Task: estimate the PBEsol result for Ga3AlZn2O8 (space group R-3m).
Answer: static dielectric constant 10.7

Q: What does PBEsol give for LiNa3Cs2SbAs (space group Pm)?
A: The transverse sound velocity vt of the polycrystalline aggregate is 1.457 km/s and the Debye characteristic temperature from elastic data is 149.5 K.

Task: estimate the CAM-B3LYP result for Ca3BaS4 (space group Cmmm).
Answer: atomic volume 25.9 Å^3/atom

Task: estimate the HSE06+D3(BJ) result for Ti2Mo2S5Te3 (space group P3m1) (+1.5% uniaxial strain along [1-100]).
Answer: mean density of states in a window of roughly ±0.4 eV centred on EF 0.214 states/eV per atom, E_strained − E_unstrained 1.489 meV per atom and σ (uniaxial, tension positive) 1.966 GPa

Experiment gives unstrained InSb (F-43m) a highest zone-centre phonon of 184.8 cm⁻¹.
Q: What does SevenNet-0 (machine-learned potential) give for wurtzite InSb (+1.5% shear deformation between [0001] and [1-100]) (remark: without LO-TO splitting)?
A: The maximum zone-center phonon frequency (no LO-TO splitting) is 154 cm-1.

Q: What does PBEsol give for Al6AgCuNb4 (space group C2/m)?
A: The Debye characteristic temperature from elastic data is 466.1 K.

Q: What does ωB97X give for CdSb2PbO6 (space group R3)?
A: The calculated bandgap is 6.94 eV.

Task: estimate the r2SCAN result for SnCdNaRbCl6 (space group R3).
Answer: calculated bandgap 2.82 eV

Q: What does HSE06 give for AlGaN2 (space group R3m) ((0001) in-plane biaxial strain of +1%)?
A: The calculated lowest direct bandgap is 3.921 eV.

Q: What does optB88-vdW+U give for SnCrO2 (space group P63/mmc) ((11-20) in-plane biaxial strain of +1.5%)?
A: The magnetic moment is 0.75 μB per atom.

Q: What does r2SCAN give for PdAuIn2 (space group P-3m1) (-3% biaxial strain in the (0001) plane)?
A: The strain perpendicular to the (0001) plane is 3.929 %.

Task: estimate the MACE-MPA-0 (machine-learned potential) result for LiTi3 (space group P4/mmm).
Answer: ΔEf 0.17 eV per atom

Q: What does r2SCAN+rVV10 give for Sr2Mg2HfScAu4 (space group C222) (remark: doubtful: it includes the strain energy of another functional's geometry)?
A: The ΔEf is -0.56 eV per atom.

Q: What does HSE06 give for AgSrBa (space group I4mm)?
A: The second-order elastic constant C33 is 28.63 GPa, the second-order elastic constant C44 is 8.87 GPa, the ν_VRH is 0.264, the polycrystalline longitudinal sound velocity is 2.520 km/s, the transverse sound velocity vt of the polycrystalline aggregate is 1.427 km/s and the Debye characteristic temperature from elastic data is 135.9 K.

Task: estimate the rVV10 result for WMoSe3Te (space group P3m1).
Answer: atomic volume 22.6 Å^3/atom

Q: What does MACE-MPA-0 (machine-learned potential) give for Al3CuAu2Y3 (space group P-62m)?
A: The ΔEf is -0.71 eV per atom.

Task: estimate the r2SCAN+D3(BJ) result for PbCl4 (space group C2/c) (at 3 GPa).
Answer: unit-cell edge length a 11.41 Å, b 5.012 Å, lattice constant c 9.859 Å, crystal density 4.573 g cm⁻³, average nearest-neighbour interatomic distance 2.391 Å and distance from chlorine to the closest atom in its first coordination shell 2.390 Å

Task: estimate the r2SCAN result for PbAg2SrS4 (space group I-42m) (remark: without LO-TO splitting).
Answer: maximum zone-center phonon frequency (no LO-TO splitting) 302 cm-1

Task: estimate the N12 result for Sc2CuAsS2 (space group I-4m2).
Answer: conduction-band effective mass 1.11 m_e

When Cr2N (P-31m) is measured, the formation enthalpy is -114.2 kJ/mol (hexagonal, 298 K).
Q: What does RPA@r2SCAN give for β-Cr2N?
A: The ΔEf is -0.39 eV per atom.

Q: What does vdW-DF-C09 give for Sr6SSe3Te2 (space group C2/m) (remark: doubtful)?
A: The conduction-band effective mass is 0.36 m_e.

Q: What does PET-MAD-S 1.6 (machine-learned potential) give for SrYIr4 (space group F-43m)?
A: The lowest optical phonon frequency at Γ (imaginary shown as negative) is 51.77 cm-1.

Task: estimate the WC result for ZnAgNi2 (space group Fm-3m) (P = 16 GPa).
Answer: lowest optical phonon frequency at Γ (imaginary shown as negative) 203.8 cm-1

Task: estimate the r2SCAN+SOC result for SnNi8 (space group I4/mmm) ((001) in-plane biaxial strain of -3%).
Answer: mean density of states in a window of roughly ±0.2 eV centred on EF 1.081 states/eV per atom, highest spin magnetic moment among all atomic sites 0.547 μ_B and largest single-atom μ_orb (magnitude) 0.031 μ_B

Q: What does r2SCAN give for AlCdLiTe3 (space group Cm)?
A: The lowest optical phonon frequency at Γ (imaginary shown as negative) is 39.39 cm-1, the average high-frequency dielectric constant is 6.180 and the polarization-averaged long-wavelength refractive index is 2.486.

Q: What does rev-vdW-DF2 give for In2TeS4 (space group C2/m)?
A: The conduction-band effective mass is 0.30 m_e.

Task: estimate the r2SCAN result for CaSr2BaTe4 (space group P2/m) (remark: without LO-TO splitting).
Answer: maximum zone-center phonon frequency (no LO-TO splitting) 166 cm-1

Task: estimate the HISS result for Ir2BaBP (space group I4mm).
Answer: mean density of states in a window of roughly ±0.2 eV centred on EF 0.190 states/eV per atom

Task: estimate the MS2 result for PdWTiHf (space group P4mm) (fixed HfTiNbPd cell).
Answer: mean density of states in a window of roughly ±0.2 eV centred on EF 0.709 states/eV per atom and average Fermi velocity 3.975 10⁵ m/s

Q: What does LDA give for MoGe (space group P4/nmm)?
A: The mean density of states in a window of roughly ±0.2 eV centred on EF is 0.322 states/eV per atom and the average Fermi velocity is 4.300 10⁵ m/s.

Task: estimate the HSE06 result for Pb2SnCGe2 (space group I-4m2).
Answer: atomic volume 26.0 Å^3/atom

Task: estimate the r2SCAN result for CsLi2BiBr6 (space group R-3) (-1% biaxial strain in the (10-10) plane).
Answer: E_strained − E_unstrained 0.583 meV per atom and average in-plane stress (tensile positive) -0.252 GPa